Q: What does DFT-LDA give for ordered TiS1.5Se0.5 [P3m1] (-2.4% biaxial strain in the (0001) plane, other dimensions held)?
A: The theoretical E_gap is 0.0 eV.

Q: What does HSE06 hybrid DFT give for Pb7S4Se3 [R-3m] (R-3m order with 29% unlike pairs)?
A: The theoretical E_gap is 0.7 eV.

Task: estimate the HSE06@PBE result for Ba2ZrPbO6 [P4/mmm] (+2% uniaxial strain along [110]).
Answer: theoretical E_gap 1.6 eV

Q: What does HSE06@PBE give for Be3CdO4 [Pm] (+3% biaxial strain in the (001) plane) (remark: doubtful: the step to a band edge, which was taken from another method's bands, may not hold here)?
A: The theoretical E_gap is 3.5 eV.

Q: What does DFT (PBEsol) give for LiAu2Sb2 [I4/mmm] (at 0.5 GPa)?
A: The theoretical E_gap is 0.0 eV.

Task: estimate the DFT (PBEsol) result for ordered Mg0.125Cd0.875O [R3m].
Answer: theoretical E_gap 0.0 eV

When unstrained SiSe2 (phase not stated) is measured, the band gap is 2.4 eV.
Task: estimate the PBE0 result for SiSe2 [P3_121] (+1% biaxial strain in the (0001) plane).
Answer: theoretical E_gap 3.1 eV

Q: What does DFT (PBEsol) give for Y3Cu2 [P6_3/m] (+1% biaxial strain in the (11-20) plane)?
A: The theoretical E_gap is 0.0 eV.

When GaSb (F-43m) is measured, the band gap is 0.81 eV (zincblende, 4 K).
Q: What does PBEsol+D3(BJ) give for GaSb?
A: The theoretical E_gap is 0.3 eV.

Q: What does optB88-vdW give for Sc3InAlN5 [R3m]?
A: The theoretical E_gap is 0.7 eV.

Q: What does DFT-LDA give for Cs2Ge2Cl3Br3 [Cm] (-1.2% biaxial strain in the (001) plane) (remark: doubtful: the gap is so narrow that the bands may be crossed or inverted)?
A: The theoretical E_gap is 0.1 eV.

Task: estimate the GW (G0W0@PBE) result for SnPbO2 [Cmc2_1].
Answer: theoretical E_gap 1.7 eV

Task: estimate the DFT (PBEsol) result for K4AgAuBi2 [C2/m] (+0.5% biaxial strain in the (100) plane).
Answer: theoretical E_gap 0.9 eV

As measured, FeSi (cubic B20, P213) at ambient pressure has a band gap of 0.07 eV (single crystal, 10 K, infrared reflectivity with Kramers-Kronig analysis).
Task: estimate the GW (G0W0@PBE) result for naquite (FeSi) (at 6 GPa) (remark: doubtful: the step to a band edge, which was taken from another method's bands, may not hold here).
Answer: theoretical E_gap 0.2 eV

Task: estimate the DFT (PBE) result for ordered ZnS0.75Se0.25 [P3m1] (+1% biaxial strain in the (0001) plane).
Answer: theoretical E_gap 1.4 eV

Task: estimate the DFT-LDA result for PbCdSe2 [R-3m] (at 1 GPa).
Answer: theoretical E_gap 0.2 eV

Q: What does DFT (PBEsol) give for BaSnZr2O6 [P4/mmm] (at 2 GPa)?
A: The theoretical E_gap is 3.1 eV.

Task: estimate the r2SCAN meta-GGA result for Ta2Nb2CN3 [I4/mmm] (at 2.5 GPa).
Answer: theoretical E_gap 0.0 eV

Q: What does DFT (PBE) give for ScIn3N4 [Pm-3m] (-4.5% biaxial strain in the (001) plane, other dimensions held)?
A: The theoretical E_gap is 0.4 eV.

In experiments on In0.25Ga0.75N (alloy, wurtzite, P63mc), the band gap is 2.71 eV (film, spectroscopic ellipsometry).
Task: estimate the HSE06@PBE result for ordered In0.25Ga0.75N [P3m1] (-2% uniaxial strain along [0001]).
Answer: theoretical E_gap 2.0 eV

When PbF2 (Fm-3m) is measured, the band gap is 5.0 eV (cubic).
Q: What does GW (G0W0@PBE) give for cubic PbF2?
A: The theoretical E_gap is 6.2 eV.

Task: estimate the HSE06@PBE result for HgCd2S3 [P63mc].
Answer: theoretical E_gap 1.2 eV

Q: What does DFT (PBE) give for WMoIrO9 [P4mm] (at 6 GPa)?
A: The theoretical E_gap is 0.0 eV.

In experiments on unstrained YN (Fm-3m), the band gap is 1.5 eV.
Q: What does GW (G0W0@PBE) give for rocksalt YN (+1.6% uniaxial strain along [110], other dimensions held)?
A: The theoretical E_gap is 0.5 eV.